Q: What does PBEsol give for monoclinic MgZn4Se3Te2 in #8 ((001) biaxial strain, ε = +1%)?
A: The calculated lowest direct band-gap energy E_dir is 1.175 eV.

Q: What does rev-vdW-DF2 give for monoclinic K2Li2HfSe4 in #12?
A: The calculated lowest direct band-gap energy E_dir is 1.021 eV.

In the lab, unstrained CdS (wurtzite, P63mc) shows a band gap of 2.42 eV (at Γ).
Task: estimate the GLLB-SC result for wurtzite CdS in #186 (+2% [11-20] uniaxial strain, lateral dimensions fixed).
Answer: calculated lowest direct band-gap energy E_dir 2.314 eV

Q: What does HSE06 give for rhombohedral Mg2Zn3S2Se3 in #160?
A: The calculated lowest direct band-gap energy E_dir is 2.744 eV and the hole effective mass (harmonic mean over directions) is 0.436 m_e.

Q: What does HSEsol give for rhombohedral La2PbSnO6 in #148?
A: The calculated lowest direct band-gap energy E_dir is 3.921 eV.

In experiments on unstrained Ga2S3 (monoclinic, Cc), the band gap is 3.05 eV (single crystal, 300 K, thermoreflectance).
Task: estimate the B1WC result for orthorhombic Ga2S3 in #44 ((001) biaxial strain, ε = -0.5%).
Answer: calculated lowest direct band-gap energy E_dir 2.672 eV

Q: What does HSE06 give for orthorhombic Ga2AlP3 in #21 (fixed Ga2AlAs3 cell)?
A: The calculated lowest direct band-gap energy E_dir is 2.139 eV.

Task: estimate the HSE06 result for Mg3ZnGe2O8 in P-3m1.
Answer: calculated lowest direct band-gap energy E_dir 5.091 eV